First-principles data

Formula	Space group	System	Theory	Remark	Calculated energy gap [eV]	experimental value
AgInAsI	R3m	biaxial ε_∥ = -1.5%, (11-20) plane	rev-vdW-DF2	doubtful: the gap is so narrow that the bands may be crossed or inverted	0.05	-
epsilon-indium(II) selenide	-	-	GW (G₀W₀@PBE)	-	0.83	band gap 1.31 eV (4 K, near-band-edge photoluminescence peak)
Ba3SnTi2O9	P4/mmm	lattice parameters set to Pb3SnTi2O9 values	optB88-vdW	-	1.84	-
CaMgCo2Al8	Cmmm	(001) in-plane biaxial strain of +2%, no out-of-plane cell relaxation	DFT (PBE)	-	0.00	-
WCrB8	C2/m	-	DFT (PBE)	-	0.00	-
VSnS4	P2/m	biaxial ε_∥ = -3%, (100) plane	DFT-LDA	-	0.00	-
CdHgS2	P3m1	-	HSE06@PBE	-	1.14	-
Hf3SiO8	C2/m	-	HSE06 hybrid DFT	-	4.37	-